{"compound": "VSi", "space_group": "Amm2", "method": "DFT (PBEsol)", "density of states N(E) averaged over approximately EF ± 0.2 eV [states/eV per atom]": 0.558, "avg. Fermi velocity vF [10⁵ m/s]": 4.420}
{"compound": "LuNbSi2", "space_group": "Pmc2_1", "method": "DFT (PBEsol)", "remark": "doubtful: it includes the strain energy of another functional's geometry", "E_f [eV per atom]": -0.72}
{"compound": "PbSi5C6", "space_group": "P3m1", "method": "GW (G₀W₀@PBEsol)", "theoretical direct gap Eg,dir [eV]": 1.701}
{"compound": "Ca2LaFeO6", "space_group": "R-3", "system": "lattice fixed to that of Sr2LaFeO6", "method": "DFT (PBE)", "largest local spin magnetic moment μ_spin [Bohr magnetons]": 2.380}
{"compound": "Pb2TiCrO6", "space_group": "P4/mmm", "method": "PBE+rVV10L", "theoretical Eg [eV]": 0.00}
{"compound": "MnPd", "space_group": "P4/mmm", "method": "DFT (PBEsol)", "volume per atom [Å^3/atom]": 14.0, "measured": "volume 14.84 Å³/atom (diffraction)"}
{"compound": "H2TaNbO6", "space_group": "R32", "method": "DFT-LDA", "CBM effective mass [m₀]": 0.53}
{"compound": "ZnSiO3", "space_group": "Imm2", "system": "+1.2% uniaxial strain along [100]", "method": "SevenNet-l3i5+D3(BJ) (machine-learned potential)", "volume per atom [Å^3/atom]": 8.9, "measured": "unstrained ZnSiO3 (C2/c): volume 11.05 Å³/atom (diffraction)"}
{"compound": "tin(II) sulfide", "system": "isolated sheet", "method": "HSE06@PBE", "E_vac − E_VBM [eV]": 4.95}
{"compound": "rubidium tetrafluoroaluminate", "space_group": "P4/mmm", "method": "PET-MAD-S 1.6 (machine-learned potential)", "volume per atom [Å^3/atom]": 14.0, "measured": "volume 14.07 Å³/atom (diffraction)"}
{"compound": "AlInB2Sb4", "space_group": "P-4m2", "system": "(110) biaxial strain, ε = +2%", "method": "r2SCAN meta-GGA", "density of states N(E) averaged over approximately EF ± 0.4 eV [states/eV per atom]": 0.113}
{"compound": "TiSnO4", "space_group": "Pnc2", "method": "GW (G₀W₀@PBEsol)", "theoretical Eg [eV]": 4.22}
{"compound": "NbTi3Si2Ge2", "space_group": "Pmm2", "system": "+1.6% biaxial strain in the (001) plane, other dimensions held", "method": "r2SCAN meta-GGA", "average nearest-neighbour interatomic distance [Å]": 2.724, "shortest bond length from Si to its first coordination sphere [Å]": 2.709, "longest center-to-vertex distance in the Si coordination polyhedron [Å]": 2.985}
{"compound": "NbW2Mo3", "space_group": "Cmm2", "system": "+1.5% biaxial strain in the (010) plane", "method": "r2SCAN meta-GGA", "a [Å]": 3.225, "length of lattice vector b [Å]": 4.446, "lattice parameter c [Å]": 13.71, "calculated density [g/cc]": 12.64, "average nearest-neighbour interatomic distance [Å]": 2.746, "shortest bond length from Mo to its first coordination sphere [Å]": 2.746}
{"compound": "WMo2ReS8", "space_group": "Pmm2", "method": "revPBE", "density of states N(E) averaged over approximately EF ± 0.4 eV [states/eV per atom]": 0.242}
{"compound": "titanium orthosilicate", "space_group": "F-43m", "system": "at 2 GPa", "method": "DFT (PBEsol)", "remark": "doubtful", "hole conductivity effective mass (directional harmonic mean) [m₀]": 1.621}